{"compound": "SiGe5N8", "space_group": "Pm", "method": "rSCAN", "computed E_gap [eV]": 2.6}
{"compound": "ZnHg3Te4", "space_group": "P-4m2", "system": "+1.2% isotropic strain within the (001) plane", "method": "LDA", "cell volume per atom [A^3/atom]": 32}
{"compound": "Al2InScO6", "space_group": "P-3m1", "system": "external pressure of 9 GPa", "method": "HSE06", "computed lowest direct band-gap energy E_dir [eV]": 5.133}
{"compound": "Pb2FeTeO6", "space_group": "Fm-3m", "method": "SevenNet-l3i5 (machine-learned potential)", "frequency of the lowest Γ-point optical mode (negative values denote imaginary frequencies) [cm^-1]": -166.2}
{"compound": "O3-NaCoO2", "space_group": "R-3m", "experiment": "highest zone-centre phonon 586.4 cm⁻¹ (alpha, three-layer hexagonal cell, powder, 300 K, Raman)", "method": "PBEsol", "remark": "without LO-TO splitting", "maximum zone-center phonon frequency (no LO-TO splitting) [cm^-1]": 577}
{"compound": "MgPb2S2Se", "space_group": "P3m1", "method": "SevenNet-l3i5 (machine-learned potential)", "cell volume per atom [A^3/atom]": 32}
{"compound": "zinc-blende indium phosphide", "space_group": "F-43m", "experiment": "band gap 1.34 eV (zinc blende, 300 K)", "method": "PBE+D3", "computed E_gap [eV]": 0.6}
{"compound": "α-zirconium", "space_group": "P63/mmc", "system": "-1.5% isotropic strain within the (10-10) plane", "method": "r2SCAN", "average DOS within approximately ±0.2 eV of the Fermi level [states/eV per atom]": 0.852, "E(ε) − E(0) [meV per atom]": 5.337, "mean in-plane stress (negative in compression) [GPa]": -2.392}